Computed values

When AuCu (No. 59) is calculated with DFT (LDA), the V/N is 14 Å³/atom. Experiment gives AuCu (P4/mmm) a volume of 14.39 Å³/atom (diffraction).
We ran rVV10 on SnGeSb2Te5 (R3m) and found that its V/N is 34 Å³/atom.
When Hf6PtAl2 (P-62m) is calculated with hybrid DFT (HSE06), the V/N is 20 Å³/atom.
When Ta2Nb2CN (P3m1) (+2% biaxial strain in the (0001) plane) is calculated with optB86b-vdW, the V/N is 14 Å³/atom.
We ran DFT-PBEsol on Pd₅SnP (No. 123) and found that its V/N is 15 Å³/atom.
When HfSn₄S₆Se₄ (No. 156) (ε_biax = -1.5% in the (0001) plane) is calculated with r2SCAN+D3(BJ)-ATM, the V/N is 24 Å³/atom.
When Sc₃Pd₂Ru (No. 123) is calculated with r2SCAN+rVV10, the V/N is 17 Å³/atom.
We ran MS-PBEl on Ga₃NAs₂ (No. 156) (under 6 GPa pressure) and found that its V/N is 18 Å³/atom.
We ran DFT (LDA) on TaGa2Al (I4/mmm) and found that its V/N is 15 Å³/atom.
When fluorite CaF₂ (CaF2-type starting structure) is calculated with DFT (LDA), the V/N is 13 Å³/atom. When it is measured, the volume is 13.59 Å³/atom (diffraction).
We ran DFT (LDA) on Fe3Ge (Pm-3m) and found that its V/N is 11 Å³/atom. In experiments on Fe3Ge (P63/mmc), the volume is 12.21 Å³/atom (diffraction).
We ran DFT-PBEsol on GaAl₂Bi₃ (No. 44) and found that its V/N is 32 Å³/atom.